Computed values

In2Ga3AlAs6 (C222), +3% biaxial strain in (001), no Poisson relaxation by PBEsol (remark: doubtful: two programs disagree under PBEsol) -> E_strain 17.74 meV atom⁻¹
C4H3N3 (Pc), uniaxial strain ∥ [001]: +4.5%, transverse dimensions constant by r²SCAN+D3(BJ) -> average electron effective mass 3.63 m_e
In2Ga3As2Sb3 (R3m), +1.6% biaxial strain in the (0001) plane by GAM -> volume per atom 32.3 A^3/atom
Ga4B3P7 (Imm2) by r2SCAN -> calculated energy gap 0.90 eV
Cd6S5Te (R3), at 1.5 GPa by M06-SX -> calculated energy gap 2.01 eV
Zr3Pt2NiSi3 (P3m1) by PET-OMat-S (machine-learned potential) -> K0 156 GPa
NaGeP (P6_3mc) by PBEsol -> hole effective mass (harmonic mean over directions) 0.434 m_e
Ta4Mo3W (P4/mmm) by PBEsol+DMFT -> highest long-lived on-site d-electron moment in the paramagnetic (PM) phase 0.054 Bohr magnetons, largest instantaneous d-electron local moment 1.731 Bohr magnetons, quasiparticle mass enhancement factor m*/mb 1.046
HfSiSe (P4/nmm), +2% biaxial strain in the (100) plane by r2SCAN -> volume per atom 18.5 A^3/atom; vs lab value: unstrained HfSiSe (P4/nmm): volume 18.27 Å³/atom (diffraction)
Nb2Ta2S7Te (Pm) by LDA (remark: doubtful: it includes the strain energy of another functional's geometry) -> formation energy per atom -1.13 eV/atom
IrCuAl (Imma) by r2SCAN -> DOS within ~0.2 eV of EF 0.404 states/eV per atom
Nb2FeNi9 (P4/mmm) by HISS -> net magnetic moment μ 0.59 Bohr magnetons per atom